First-principles data

Within PET-OMAD-S (machine-learned potential), trigonal SrScAu2Ga2 (P-3m1) is found to have an E_form of -0.76 eV per atom.
Within MACE-MPA-0 (machine-learned potential), tetragonal ZrZn2Sb (I-4m2) is found to have a second-order elastic constant C44 of 60.77 GPa, a Poisson's ratio νH in the Hill approximation of 0.243, a polycrystalline longitudinal sound velocity of 4.856 km s⁻¹, a vt (polycrystal) of 2.831 km s⁻¹ and a Debye temperature from elastic constants of 353.5 K.
Zn3Sn2SiP6 (C2) was studied in r²SCANh, where its volume equals 21.1 Å³/atom.
Within hybrid DFT (HSE06), monoclinic Mg3Nb2O8 (C2/m) (under uniaxial strain of -1.5% in the [001] direction) (remark: without LO-TO splitting) is found to have a highest Γ-point phonon frequency of 876 cm⁻¹.
rhombohedral InGa3P3As (R3m) (biaxial ε∥ = -1.5%, (0001) plane) was studied in hybrid DFT (HSE06), where its strain perpendicular to the (0001) plane equals 0.700 %.
monoclinic LiAlS2O8 (C2/m) was studied in r²SCAN+D3(BJ), where its softest optical mode frequency at q = 0 (negative if unstable) equals 128.7 cm⁻¹, its mean clamped-ion dielectric constant equals 2.567 and its n_avg (long-wavelength limit, mean over directions) equals 1.602.
rhombohedral SnSe2 (R-3m) (under 6 GPa) was studied in DFT (LDA) (remark: without LO-TO splitting), where its highest Γ-point phonon frequency equals 251 cm⁻¹.
Within optB88-vdW, wurtzite ZnTe (P63mc) (+5.4% [1-100]/[11-20] shear strain) is found to have a strain-induced change in total energy of 5.606 meV/atom and a shear stress τ of 1.119 GPa.
orthorhombic Be2Cd3STe4 (Imm2) (under 2 GPa) was studied in MACE-MPA-0+D3(BJ) (machine-learned potential), where its volume equals 25.9 Å³/atom.
rhombohedral Zn5SSe4 (R3m) (biaxial ε∥ = +2.4%, (11-20) plane) was studied in DD-RSH-CAM, where its calculated minimum direct band gap equals 2.587 eV. Experimentally, ZnS0.2Se0.8 (P63mc) has a band gap of 2.84 eV (nanostructure, UV-vis absorption edge).
hexagonal Zr3Ag2PdAl3 (P-62m) was studied in SevenNet-l3i5 (machine-learned potential), where its G_VRH equals 27.66 GPa, its Young's modulus E in the Hill approximation equals 76.89 GPa, its second-order elastic constant C11 equals 149.4 GPa, its second-order elastic constant C12 equals 104.0 GPa, its second-order elastic constant C13 equals 99.77 GPa and its second-order elastic constant C33 equals 141.1 GPa.
Within hybrid DFT (HSE06), tetragonal AgSO4 (I-4) is found to have a softest optical mode frequency at q = 0 (negative if unstable) of -54.69 cm⁻¹.
Within PET-OMat-S (machine-learned potential), monoclinic CaSr4Se3S2 (Cm) is found to have a volume of 29.0 Å³/atom.
Heusler TaCo2Al (biaxial ε∥ = -2.25%, (001) plane) was studied in SevenNet-0 (machine-learned potential), where its softest optical mode frequency at q = 0 (negative if unstable) equals 64.45 cm⁻¹.
MgTa3C (Pm-3m) was studied in DFT (r2SCAN), where its crystal density equals 11.95 g cm⁻³, its average nearest-neighbor distance equals 2.338 Å, its a equals 4.317 Å and its average nearest-neighbor distance at the 2-coordinate Ta site equals 2.159 Å.
orthorhombic PdSi (biaxial ε∥ = -1%, (001) plane) was studied in hybrid DFT (HSE06), where its calculated VBM–CBM gap equals 0.00 eV. In experiments on unstrained PdSi (B31, Pnma), the band gap is 0 eV (a metal, no gap).
monoclinic KLiCdS2 (P2/c) was studied in DFT (LDA), where its calculated VBM–CBM gap equals 1.96 eV.
Within DFT-PBEsol, hexagonal RbBaCO3F (P-6m2) (remark: doubtful: the cell is unstable against strain in DFT) is found to have a compression modulus of 41 GPa.
Within r²SCAN-L, LaCuP2 (I-4m2) is found to have a density of states N(E) averaged over approximately EF ± 0.2 eV of 0.208 states/eV per atom and a ⟨vF⟩ of 4.489 10⁵ m/s.
trigonal In6N2PAs3 (P3m1) was studied in r²SCAN+SOC (remark: doubtful: it includes the strain energy of another functional's geometry), where its E_form equals -0.09 eV per atom.
rhombohedral Ti4WV3C4 (R3m) was studied in DFT-PBEsol, where its density of states N(E) averaged over approximately EF ± 0.4 eV equals 0.846 states/eV per atom.
Within DFT (r2SCAN), rhombohedral Ti3S (R-3c) is found to have an E_form of -0.68 eV per atom.
2H-ZnS (under uniaxial strain of +2.4% in the [11-20] direction) was studied in PBEsol on HSE06 bands + SOC, where its isotropic average of the electron mobility at room temperature equals 419.2 cm²/(V s), its electron mobility along the stress direction at room temperature equals 421.7 cm²/(V s), its mean electron mobility transverse to the applied stress at room temperature equals 418.0 cm²/(V s), its μh (300 K, directional average) equals 49.04 cm²/(V s), its μp (∥ stress, 300 K) equals 30.90 cm²/(V s) and its mean hole mobility transverse to the applied stress at room temperature equals 58.11 cm²/(V s). Experiment gives ZnS (cubic, -43m, F-43m) an electron mobility of 165 cm²/(V s) (300 K, undoped). Experiment gives unstrained ZnS (β, zincblende, F-43m) a hole mobility of 10 cm²/(V s).
Within PET-OMAD-S (machine-learned potential), tetragonal MoRu2Al (P4/mmm) is found to have a G_VRH of 117.3 GPa, a Young's modulus E in the Hill approximation of 304.4 GPa, a second-order elastic constant C11 of 344.6 GPa, a second-order elastic constant C12 of 200.2 GPa, a second-order elastic constant C13 of 201.9 GPa and a second-order elastic constant C33 of 363.4 GPa.